Computed values

AuGa$_3$ (space group Pm$\bar{3}$n, cubic), under 10 GPa pressure / vdW-DF-cx / cell volume per atom 16.4 Å³/atom
WMoO6 (space group P4/nmm) / PBEsol / cell volume per atom 13.9 Å³/atom
Sn$_2$BiTaO$_6$ (space group Amm2, orthorhombic) / r²SCAN+rVV10 / cell volume per atom 16.0 Å³/atom
GdScTe$_2$ (space group R$\bar{3}$m, rhombohedral), under uniaxial strain of -0.8% in the [1$\bar{1}$00] direction / PBEsol / cell volume per atom 26.7 Å³/atom
MgSn$_2$CdS$_4$ (space group Cmmm, orthorhombic), under 2 GPa pressure / r2SCAN / cell volume per atom 21.2 Å³/atom
wurtzite aluminum arsenide / r2SCAN / cell volume per atom 22.9 Å³/atom; vs lab value: AlAs (F-43m): volume 22.67 Å³/atom (diffraction)
FePt$_2$Ni (space group Pmmm, orthorhombic), under uniaxial strain of -1.2% in the [001] direction / EAM (force field) / cell volume per atom 12.7 Å³/atom
GeSi$_2$O$_6$ (space group C222, orthorhombic) / PBE / cell volume per atom 15.1 Å³/atom